DFT results

[HSE06@PBE] c-boron nitride, (110) face, slab thickness = 15.3 Å: theoretical electronic band gap = 4.00 eV; vs experiment: bulk BN (zinc blende, F-43m): band gap = 6.2 eV (soft x-ray emission spectroscopy)
[GGA-PBE] monoclinic Ru2Ir in C2/m, (001) face, slab thickness = 12.5 Å: mean nearest-neighbour distance = 2.620 Å, slab thickness between the outermost nuclei = 10.57 Å, shortest interatomic distance = 2.595 Å
[GGA-PBEsol] tetragonal ordered Hf0.75Zr0.25O2 in P-4m2, Si replacing Hf (site 2 of 2), doped with 16.7% silicon: a-axis length = 3.547 Å, c = 10.22 Å, average distance from the dopant site to its 4 nearest neighbors = 1.678 Å, change in average atomic volume = -2.504 %
[GGA-PBEsol] tetragonal Hf3TiC2N2 in P4mm, neutral antisite C on the N sublattice (next to 5 Hf and 1 Ti), 32-atom host supercell, chemical potentials taken from the elemental phases (remark: doubtful: it includes the strain energy of another functional's geometry): formation energy E_f = 2.17 eV